{"compound": "HfZr₂TiSi₄", "space_group": "No. 6", "method": "PBE", "atomic volume [Å3/atom]": 16.9}
{"compound": "Sc₂InGaN₄", "space_group": "No. 139", "method": "MACE-MPA-0 (machine-learned potential)", "atomic volume [Å3/atom]": 11.5}
{"compound": "ScBiO2Se", "space_group": "Cmcm", "method": "SevenNet-0 (machine-learned potential)", "atomic volume [Å3/atom]": 17.2}
{"compound": "Ti₄SnGeO₁₂", "space_group": "No. 21", "method": "SevenNet-l3i5 (machine-learned potential)", "atomic volume [Å3/atom]": 20.3}
{"compound": "B2 CoGa", "space_group": "Pm-3m", "method": "LDA", "atomic volume [Å3/atom]": 11.1, "experimental value": "volume = 11.98 Å³/atom (diffraction)"}
{"compound": "MnFeNi₂", "space_group": "No. 119", "method": "MEAM (force field)", "atomic volume [Å3/atom]": 11.6}
{"compound": "InAl₃P₄", "space_group": "No. 121", "method": "GFN1-xTB (tight binding)", "atomic volume [Å3/atom]": 22.6}
{"compound": "GeSnO₄", "space_group": "No. 31", "method": "PBEsol", "atomic volume [Å3/atom]": 10.8}